Computed values

BrPbSeTl [P4/mmm] | optB86b-vdW | cell volume per atom 32 A^3/atom
CoLuSi3 [Cmmm] | r²SCAN | cell volume per atom 16 A^3/atom
CuS2Sc [P3m1] | HSE | cell volume per atom 18 A^3/atom [experiment: volume 18.40 Å³/atom (diffraction)]
alpha-LiMgP | r2SCAN+rVV10 | cell volume per atom 18 A^3/atom
Li4LuNaO8Si2 [Pbcm] | r²SCAN | cell volume per atom 10 A^3/atom
PdPoSb [R3] | r2SCAN+rVV10 | cell volume per atom 25 A^3/atom
Br2PSc2 [P-3m1] | r2SCAN+rVV10 | cell volume per atom 23 A^3/atom
Ag5KSe [Cmcm] | r2SCAN+rVV10 | cell volume per atom 20 A^3/atom
AlC2N3Te [Pmmn] | r2SCAN+rVV10 | cell volume per atom 19 A^3/atom
potassium metaaluminate [I-42d] | r²SCAN | cell volume per atom 14 A^3/atom [experiment: KAlO2 (Pbca): volume 14.35 Å³/atom (300 K, diffraction)]
Br5Ca2SbSr2 [Immm] | r2SCAN+rVV10 | cell volume per atom 33 A^3/atom
Be2GeO4 [I-42d] | HSE | cell volume per atom 9 A^3/atom
AuGaLi [F-43m] | r²SCAN | cell volume per atom 18 A^3/atom
PbTaS2 [P63/mmc] | vdW-DF-cx | cell volume per atom 21 A^3/atom
Pb2S4Th [I-42d] | r2SCAN+rVV10 | cell volume per atom 24 A^3/atom
YIr3Ga2 [P6mm] | r²SCAN | cell volume per atom 17 A^3/atom